Crystal  Space group  System  Functional  Remark  Result  expt.
ordered Hf0.75Ti0.25Se2  R-3m  -  rev-vdW-DF2  -  volume 24.8 Å³ per atom  -
Mo4NbNi  Cmmm  -  PBEsol  -  elastic Debye temperature 379.0 K  -
BiCuIn2  R3m  -  SevenNet-0 (machine-learned potential)  -  bulk modulus 48 GPa  -
Br2La2Si  R-3m  -  PET-OMAD-S+D3(BJ) (machine-learned potential)  -  elastic constant C11 36.36 GPa; elastic constant C12 26.35 GPa; elastic constant C13 22.57 GPa; elastic constant C33 31.82 GPa; elastic constant C44 7.81 GPa  -
CdF2H4O2  C2/m  -  vdW-DF  -  computed smallest direct gap 3.757 eV  -
Na2LaRuO6  Fm-3m  -  BEEF-vdW  without LO-TO splitting  highest zone-center phonon 770 cm⁻¹  -
ZrAl3-type InPd3  I4/mmm  biaxially strained by -0.5% in the (001) plane  PET-OMat-S (machine-learned potential)  -  energy relative to the unstrained cell 0.294 meV/atom; mean in-plane stress, positive in tension -0.577 GPa  -
C18H12CuS12  P-1  -  PBEsol+DMFT  -  largest lasting moment of a d shell in the paramagnet 0.124 μB; largest instantaneous moment of a d shell 0.454 μB  -
ScInAlN3  P3m1  -2.4% uniaxial strain along [0001]  LAK  -  hole mass (harmonic mean over directions) 0.640 m_e  -
C22H12N2O2S  P-1  at 1.5 GPa  rVV10  -  lowest optical phonon at the zone centre (negative if imaginary) 44.36 cm⁻¹  -
Co4Ga3Zn  P4/mmm  -  HSE06  without LO-TO splitting  highest zone-center phonon 279 cm⁻¹  -
Ba3ZnAlSn2  Imm2  -  r2SCAN  -  formation energy -0.62 eV per atom  -
AgIn2MnTe4  I-42m  -  HSEsol  -  largest spin moment on one atom 4.387 μB  -
TaPd  P4/nmm  -  r2SCAN  -  lattice constant a 3.291 Å; lattice constant c 6.073 Å; density 14.51 g/cm³; mean distance to the nearest neighbour 2.699 Å; shortest distance from Ta to its first shell of neighbours 2.699 Å; longest distance from Ta to its first shell of neighbours 3.291 Å  -
YbPd3B2  P6/mmm  -  PET-OMat-S (machine-learned potential)  -  volume 13.8 Å³ per atom  -
Bi2S4Sr  R3m  -  MACE-MPA-0+D3(BJ) (machine-learned potential)  -  volume 26.0 Å³ per atom  -
Sc3PtGaAl2SnGe  Ima2  -  PET-OMat-S (machine-learned potential)  without LO-TO splitting  highest zone-center phonon 330 cm⁻¹  -
Ta2Al  I4/mmm  -  r2SCAN  -  density of states within about 0.2 eV of the Fermi level 0.882 states/eV per atom; mean Fermi velocity 3.258 10⁵ m/s  -
C16H22Br6F2N2Si  P-1  -  rVV10  -  shear modulus (Hill average) 4.30 GPa; Young's modulus (Hill average) 11.67 GPa; Poisson's ratio (Hill average) 0.358  -
Bi2SO5  Cm  at 5 GPa  r2SCAN  -  computed band gap 2.37 eV  -
Rh2Cu7  P-31m  -  PBEsol+SOC  -  computed band gap 0.00 eV  -
Ir7Pb6Y4  Im-3m  -  PET-MAD-S 1.6 (machine-learned potential)  -  volume 20.5 Å³ per atom  -
Al2O4Pb  P2_1/m  -  r2SCAN  -  hole mass (harmonic mean over directions) 0.751 m_e  -
C2Cr2TaTi  P6_3/mmc  -  PET-OMat-S (machine-learned potential)  -  formation energy -0.29 eV per atom  -
AlBGaSb3  Cm  -  LDA (VWN)  doubtful: the gap is so narrow that the bands may be crossed or inverted  computed band gap 0.10 eV  -
AlCd2NaTe4  I-42m  -  PBEsol  -  elastic constant C13 29.44 GPa; elastic constant C33 35.49 GPa; elastic constant C44 13.58 GPa; Poisson's ratio (Hill average) 0.369; longitudinal speed of sound in a polycrystal 3.114 km/s; transverse speed of sound in a polycrystal 1.419 km/s  -
F5OV2  C2  under biaxial strain of -3.6% in the (001) plane, other dimensions fixed  SevenNet-l3i5 (machine-learned potential)  -  energy relative to the unstrained cell 5.186 meV/atom; mean in-plane stress, positive in tension -1.710 GPa  -
C6H4F8N2O6  P-1  at 0.5 GPa  rVV10  -  volume 10.1 Å³ per atom  C6H4F8N2O6 (P-1) at ambient pressure: volume 11.69 Å³/atom (293 K, diffraction)
ordered Ga0.75Al0.25P0.25Sb0.75  Pmm2  -  PBEsol  -  formation energy -0.17 eV per atom  -
H4IInNa2O4  P4/nmm  -  SCAN  -  computed smallest direct gap 3.627 eV  -
AcLi2NaSb2  P-3m1  -  PBEsol  doubtful  mean electronic relative permittivity 13.70; long-wavelength refractive index (mean over directions) 3.702  -
AsB4BiSb2  Amm2  -  LDA  -  median energy of the optical transitions 4.506 eV  -